First-principles data

We ran DFT-LDA on a nanosheet of 3R-molybdenum disulfide (R3m, no. 160) (1 monolayer) and found that its VBM depth below vacuum is 6.16 eV. Experimentally, MoS2 (2H monolayer, P63/mmc) has an ionisation energy of 6.02 eV (monolayer, UPS). When a sheet of Ga4Te2SeS is calculated with HSE06+D3(BJ) (remark: doubtful), the VBM depth below vacuum is 6.00 eV. When Al3N2As (11-20) (P3m1, no. 156) (8.2 Å slab) is calculated with GGA-PBEsol, the VBM depth below vacuum is 4.18 eV. When the (1 0 0) facet of lanthanum aluminate (LaAlO3) (I4/mcm, no. 140) (5.4 Å slab) is calculated with GGA-PBE, the VBM depth below vacuum is 5.65 eV.